Calculated properties

Task: estimate the MACE-MPA-0 (machine-learned potential) result for tetragonal InCuLa2 (P4/mmm).
Answer: Voigt–Reuss–Hill shear modulus 18.64 GPa, modulus of elasticity (Hill average) 49.14 GPa, elastic stiffness c11 65.36 GPa, elastic stiffness c12 30.16 GPa, elastic stiffness c13 40.26 GPa and elastic stiffness c33 53.36 GPa

As measured, HfO2 (phase not stated) has a smallest direct gap of 5.9 eV.
Task: estimate the GW (G0W0@LDA) result for tetragonal HfO2 (P42/nmc).
Answer: calculated minimum direct energy gap 6.544 eV

Task: estimate the PBEsol result for CoSn2 (I4/mcm) (+3% biaxial strain in the (001) plane).
Answer: electronic DOS in a window of about ±0.2 eV centered on the Fermi energy 0.514 states/eV per atom, E(ε) − E(0) 23.14 meV atom⁻¹ and mean biaxial stress (tension positive) 6.658 GPa

Q: What does LDA give for rhombohedral GaCo4Ge3 (R3) (under biaxial strain of +1% in the (11-20) plane)?
A: The net magnetization is 0.08 μB/atom.

Task: estimate the WC result for monoclinic NbTaTiC3 (Pm) ([001], [100] shear strain component = +1.5%).
Answer: electronic DOS in a window of about ±0.4 eV centered on the Fermi energy 0.327 states/eV per atom

Task: estimate the PET-OMat-S+D3(BJ) (machine-learned potential) result for rhombohedral Ge5SiN8 (R-3m).
Answer: wavenumber of the lowest-lying optical phonon at the Brillouin zone centre (negative if imaginary) 150.4 cm⁻¹

In the lab, Be (P63/mmc) shows a = 2.286, c = 3.583 Å (hcp, 291 K) and a density of 1.85 g/cm³ (HCP, 298 K).
Q: What does PBEsol give for hexagonal Be (P63/mmc)?
A: The a-axis lattice constant is 2.259 Å, the cell length c is 3.548 Å, the density is 1.908 g/cc and the average distance from each atom to its closest neighbor is 2.202 Å.

Q: What does PBE give for rhombohedral Ga5P3As2 (R3m) (+2.4% (0001) biaxial strain, out-of-plane dimension fixed)?
A: The electron band mass is 0.04 m₀.

Task: estimate the GFN1-xTB (tight binding) result for tetragonal Zr3HfSe8 (I-42m).
Answer: mean atomic volume 24.2 Å³/atom

Task: estimate the r²SCAN result for cubic Cr6Ca4O13 (I-43m).
Answer: largest atomic spin magnetic moment 2.910 μB

Task: estimate the PBE result for orthorhombic W3V (Cmmm) (+1% (001) biaxial strain, out-of-plane dimension fixed).
Answer: calculated energy band gap 0.00 eV

Task: estimate the PBE result for SnHf2SiO8 (Cmm2).
Answer: calculated energy band gap 2.96 eV

Task: estimate the SevenNet-l3i5 (machine-learned potential) result for orthorhombic Hg3Se2Te (Imm2).
Answer: Voigt–Reuss–Hill shear modulus 11.86 GPa, modulus of elasticity (Hill average) 32.38 GPa, isotropic Poisson ratio (VRH) 0.364, isotropic aggregate VP 2.729 km s⁻¹, polycrystalline transverse sound velocity 1.260 km s⁻¹ and Debye temperature ΘD from the average sound velocity 131.9 K

Task: estimate the PET-OMat-S (machine-learned potential) result for hexagonal AuPt (P-6m2) (-1% [0001] uniaxial strain).
Answer: mean atomic volume 16.7 Å³/atom

As measured, In2CdS4 (Fd-3m) has a hole mass of 0.3 m_e.
Task: estimate the r²SCAN result for spinel In2CdS4.
Answer: harmonic mean of the directional hole effective masses 0.991 m₀

Task: estimate the PET-OMAD-S (machine-learned potential) result for orthorhombic GaCuPCl (I212121) (under biaxial strain of -1% in the (001) plane).
Answer: mean atomic volume 20.0 Å³/atom

Q: What does PBE+D4 give for rhombohedral In2TeSe (R3m)?
A: The ΔEf is -0.36 eV per atom.

Q: What does PET-OMat-S (machine-learned potential) give for PbCdSSe (Pmm2)?
A: The wavenumber of the lowest-lying optical phonon at the Brillouin zone centre (negative if imaginary) is 32.11 cm⁻¹.

Q: What does PBE give for Sr2ZnBi2 (Ibam)?
A: The mean atomic volume is 34.3 Å³/atom.

In the lab, GeS (Pnma) shows a volume of 20.54 Å³/atom (diffraction).
Q: What does LDA give for orthorhombic GeS (Pnma)?
A: The mean atomic volume is 18.9 Å³/atom.

As measured, CuSe (P63/mmc) has a volume of 19.31 Å³/atom (diffraction).
Q: What does MACE-MPA-0 (machine-learned potential) give for CuSe (P42/mmc)?
A: The mean atomic volume is 21.2 Å³/atom.

Q: What does PBEsol give for Zn2SeTe (P3m1)?
A: The density is 5.577 g/cc, the average distance from each atom to its closest neighbor is 2.489 Å, the a-axis lattice constant is 4.132 Å, the cell length c is 6.792 Å and the average Zn-site bond length (4 nearest neighbors) is 2.538 Å.

Q: What does LDA give for trigonal VMnP2 (P-3m1)?
A: The electronic DOS in a window of about ±0.2 eV centered on the Fermi energy is 0.826 states/eV per atom, the mean Fermi velocity ⟨vF⟩ is 2.336 10⁵ m/s, the spin polarization around the Fermi energy is 6.05 % and the largest atomic spin magnetic moment is 1.472 μB.

Q: What does mBJ give for monoclinic MnLi2O3?
A: The net magnetization is 0.00 μB/atom.